Simulation summary

According to r2SCAN+U, Al₂Co₃Na₂O₈F (space group P3m1, #156) (NM calculation) has a theoretical least direct gap of 2.55 eV.
According to HSE06, LaWN₃ (lanthanum tungsten nitride) (space group C222₁, #20) has a theoretical least direct gap of 2.56 eV. When LaWN3 (R3c) is measured, the smallest direct gap is 2.2 eV (powder).
According to r2SCAN+U, NaMnCl3 (space group I-4) has a volume of 28.0 Å³ per atom. In the lab, NaMnCl3 (R-3) shows a volume of 23.36 Å³/atom (diffraction).
According to PBE, CuPtLaGe₂ (space group P4/nmm, #129) has a density of 9.33 g/cm³, an energy above competing phases of -6 meV/atom, a cohesive energy of 4.92 eV/atom and a states at Fermi level of 0.36 per eV per atom.